DFT results

HSE06@PBE gives a (001) slab of baddeleyite-type TaNO (5.1 Å thick film) a calculated smallest direct gap of 3.259 eV. As measured, bulk TaNO (P21/c) has a smallest direct gap of 2.67 eV (powder, optical). PBE+D3(BJ) gives a two-dimensional (2D) nanosheet of NbWO4 (Cm) (1 monolayer) a cleavage energy of 0.47 J/m2. HSE06@PBE gives a sheet of AgAlCl4 (C2/m) (2 layers) a calculated smallest direct gap of 4.791 eV. PBEsol predicts that the (101) surface of L10 NiFe (P4/mmm) (12.1 Å film) has a surface energy of 2.52 J/m2. HSEsol gives a sheet of Hf2ZrS6 an ionization energy of 6.94 eV. r²SCAN gives Pt substituting for Pd in SrPd2Ge2 (I4/mmm) (1 in 10) a substitution energy of -0.26 eV. PET-OMat-S+D3(BJ) (machine-learned potential) predicts that zinc blende HgTe has a longitudinal speed of sound in a polycrystal of 2.840 km/s, a transverse speed of sound in a polycrystal of 1.437 km/s and an elastic Debye temperature of 146.4 K. Experiment gives HgTe (F-43m) a longitudinal speed of sound of 2.76 km/s (298 K) and a Debye temperature of 147.5 K (calorimetric, limit T to 0 K). optB86b-vdW gives a (11-20) slab of CdZnSSe (R3m) (12.0 Å thick film) an ionization energy of 5.77 eV. PBE predicts that a two-dimensional (2D) nanosheet of NiPSeS2 (remark: not the ground state; doubtful) has a work function of 5.08 eV. rVV10 predicts that a sheet of Tl2O (R-3m) (4 layers) has an electron affinity of 4.03 eV. HSEsol gives Ba2SbVO6 (Pm) a net moment of 0.08 μB/atom. PBEsol predicts that Bi substituting for Ca in CaPbS2 (R-3m) (1 in 7) has a lattice constant a of 4.062 Å, a lattice constant c of 20.50 Å, a mean distance from the doped site to its 6 nearest neighbours of 2.837 Å and a change in volume per atom of 0.744 %. PBE+D3 predicts that a two-dimensional (2D) nanosheet of ordered InSe0.5S0.5 (P63mc) (layer count 3) has a calculated smallest direct gap of 0.939 eV. PBEsol predicts that a Ga atom occupying a Hg lattice site (Ga_Hg) (site 1 of 3) in HgS (P63mc) (dopant: Ga, 16.7%) has a lattice constant a of 4.158 Å, a lattice constant c of 20.07 Å, a mean distance from the doped site to its 4 nearest neighbours of 2.433 Å and a change in volume per atom of -1.901 %. HSE06@PBE gives a (10-10) slab of ordered Ge0.75Si0.25 (P63mc) (H-passivated thin film, t = 13.9 Å) a calculated smallest direct gap of 1.223 eV. PBE gives L12 Pd3Sn (Pm-3m) a lattice constant a of 4.038 Å, a density of 11.04 g/cm³, a mean distance to the nearest neighbour of 2.855 Å and a shortest distance between two atoms of 2.855 Å. Experiment gives it a = 3.97 Å (cubic (fcc)). r²SCAN gives a neutral Ta-on-Nb antisite defect (Ta_Nb) in K2TaNbO6 (Fm-3m) (40-atom supercell) a mean outward shift of the defect site's first shell of neighbours of 0.000 Å and a largest shift of a host atom of 0.004 Å. r²SCAN predicts that a sheet of NbCoTe2 (P21/c) (1 layer) (remark: doubtful: it includes the strain energy of another functional's geometry) has an energy of formation of -0.34 eV/atom. PBE predicts that Lu2VAsO8 (I-4m2) has a hole mass (harmonic mean over directions) of 4.706 m_e and a highest zone-centre vibration of the computed cell of 877.9 cm⁻¹. PBE+D3(BJ) gives a (010) slab of KSb2 (C2/m) (6.3 Å thick film) an ionization energy of 2.48 eV. PBEsol predicts that a (010) slab of PtNi2Al3 (Cmmm) (18.5 Å thick film) has a density of states within about 0.2 eV of the Fermi level of 0.385 states/eV per atom. LDA predicts that a (11-20) slab of TiSnSe (P3m1) (6.7 Å thick film) has a work function of 4.53 eV. r2SCAN+rVV10 gives the (101) surface of ThCr2Si2-type BaRh2As2 (I4/mmm) (3.8 Å film) (remark: doubtful: it includes the strain energy of another functional's geometry) a surface energy of 1.17 J/m2. r²SCAN gives the (110) surface of ZrGeTe4 (Cmc21) (3.9 Å film) an ionization energy of 5.25 eV. PBEsol gives AlCu (P21/m) a lattice constant a of 6.203 Å, a lattice constant b of 2.706 Å and a lattice constant c of 6.756 Å. PBEsol gives a (010) slab of ordered Hf1.5Ti0.5N (Amm2) (3.7 Å thick film) a mean distance to the nearest neighbour of 2.123 Å, a distance between the film's outermost nuclei of 2.845 Å and a shortest distance between two atoms of 2.081 Å. PBEsol gives GeSiCSn (R3m) a volume of 18.4 Å³/atom. LDA gives a (100) slab of ordered Si0.5Ge0.5O2 (P21) (4.4 Å thick film) an electron affinity of 4.70 eV. rev-vdW-DF2 predicts that a Cl atom occupying a Te lattice site (Cl_Te) (site 1 of 4) in ordered W0.5Mo0.5Te2 (P-3m1) (1 in every 24 substituted) has a lattice constant a of 3.525 Å, a lattice constant c of 28.07 Å, a mean distance from the doped site to its 3 nearest neighbours of 2.495 Å and a change in volume per atom of -0.929 %. PBE gives SrCaCu2O4 (I4/mmm) a density of states within about 0.4 eV of the Fermi level of 0.206 states/eV per atom. PBEsol gives the (0001) surface of β-Sn3N4 (P63/m) (5.2 Å film) a mean distance to the nearest neighbour of 2.010 Å, a distance between the film's outermost nuclei of 4.794 Å and a shortest distance between two atoms of 1.939 Å. r2SCAN+rVV10 gives a (100) slab of ordered Zr0.5Ti0.5O2 (Pmma) (5.8 Å thick film) a calculated band gap of 2.64 eV. In the lab, bulk Zr0.5Ti0.5O2 (alloy, Pbcn) shows a band gap of 3.65 eV (diffuse reflectance at room temperature).